Calculations on the (111) cubic NiSi2 surface [Fm-3m] (15.5 Å film) with SevenNet-l3i5 (machine-learned potential) yield a specific surface energy of 0.95 J m⁻².
With rigid-ion Morse (force field), we obtain for the (10-10) surface of wurtzite MgO [P63mc] (14.3 Å film) a specific surface energy of 1.22 J m⁻². In experiments on MgO (Fm-3m), the mean surface energy is 1.2 J/m² (approximate experimental value).
Calculations on orthorhombic ZnMgSiO4 [Imma] with PBE+D3(BJ) yield a hole eff. mass (directional harmonic avg.) of 1.139 m0.
With MACE-MPA-0 (machine-learned potential), we obtain for monoclinic Mg2Cs2Br3I3 [Pm] a volume per atom of 39.3 Å3/atom.
With r²SCAN, we obtain for Ti substituting for In in ScInN2 [R-3m] (under +1.6% of biaxial strain in the (0001) plane ({111} on the underlying cubic axes), 1 in 7) (remark: doubtful) a substitution energy of -2.75 eV.
Calculations on the (110) cubic CaH2 surface [Fm-3m] (17.1 Å film) with LDA yield a workfunction of 2.48 eV.
With WC, we obtain for the (100) tetragonal SnSi2CGe2 surface [I-4m2] (3.7 Å film) (remark: doubtful) a workfunction of 4.12 eV.
Calculations on an atomically thin sheet of monoclinic ReMoWS6 [Cm] (1 layer) with r2SCAN+D3(BJ) yield a cleaving energy of 0.46 J m⁻².
Calculations on orthorhombic NiPtMn2 [Cmmm] with PBEsol yield a net spin moment of 2.14 μB per atom.
With r²SCAN, we obtain for a substitutional Zr impurity at the Hf site in monoclinic Sn2Hf2S7Te [Cm] (1 in 4) a substitution energy of 0.04 eV.
With PBE, we obtain for a substitutional Sb impurity at the Bi site in C15 Bi2Cs (1 in 16) an a-axis length of 9.802 Å, a mean distance between the dopant and its 6 nearest neighbours of 3.445 Å and a per-atom volume change ΔV/V0 of -0.594 %.
Calculations on Ni substituting for Si (site 4 of 4) in ZrTiSi4 [Amm2] (1 in 20) with r²SCAN yield a substitution energy of -0.11 eV.
With LDA, we obtain for the (001) rock-salt KCl surface (15.6 Å film) an EA of 1.40 eV. In the lab, KCl (Fm-3m) shows an electron affinity of 0.6 eV (published photoelectric threshold minus luminescence-excitation gap).
Calculations on the (11-20) rhombohedral BAlAsBi surface [R3m] (3.9 Å film) with PBE+D4 yield an EA of 3.85 eV.
Calculations on an atomically thin sheet of Bi2Te2S with PBEsol yield a theoretical band gap Eg of 0.88 eV.
Calculations on the (010) CrB-type NiZr surface (4.9 Å film) with LDA yield a theoretical band gap Eg of 0.00 eV. In the lab, bulk NiZr (CrB type, Cmcm) shows a band gap of 0 eV (a metal, no gap).
With PBEsol, we obtain for a substitutional Zn impurity at the Si site in cubic V3Si (25% Zn) an a-axis length of 4.679 Å, a mean distance between the dopant and its 12 nearest neighbours of 2.666 Å and a per-atom volume change ΔV/V0 of 1.039 %.
Calculations on a neutral Hf vacancy defect (6-fold site) in hexagonal AlHf4N3 [P6_3/mmc] (48-atom cell, from the pure elements) with PBE (remark: doubtful) yield a formation energy of 2.67 eV.
Calculations on tetragonal Al4CuRu [P4/nmm] with AM05 yield a near-Fermi-level density of states (DOS, window half-width ≈ 0.4 eV) of 0.435 states/eV per atom.
Calculations on trigonal Mo2MnMgN4 [P-3m1] with LDA yield an E_f of -0.94 eV per atom.
With r²SCAN, we obtain for the (110) surface of Sb2AsS2 [C2/m] (14.7 Å film) an E_vac − E_VBM of 5.22 eV.
Calculations on In6AlGaP8 [Pm] with GFN1-xTB (tight binding) yield a modulus of rigidity (Hill average) of 27.61 GPa, a VRH Young's modulus of 73.08 GPa, a maximum zone-centre vibrational frequency of the computational cell of 378.2 1/cm, a ΔH_mix relative to In3AlP4 (R3m) and In3GaP4 (R3m) of -6.356 meV/atom, a polycrystalline Poisson's ratio ν (Hill average) of 0.323 and a HV (empirical estimate) of 4.169 GPa.
Calculations on the (10-10) trigonal Sn6CuAu5 surface [P-3m1] (7.5 Å film) with vdW-DF-C09 yield a workfunction of 4.23 eV.
With PBE+D3(BJ), we obtain for Zn substituting for In in InS [P63/mmc] (1 in 16) (remark: doubtful: the moment doesn't fit the electron count, so bands are partly filled on this k-mesh) a total spin moment ms of the cell of 0.556 Bohr magnetons and a maximum spin magnetic moment on a single atom of 0.030 Bohr magnetons.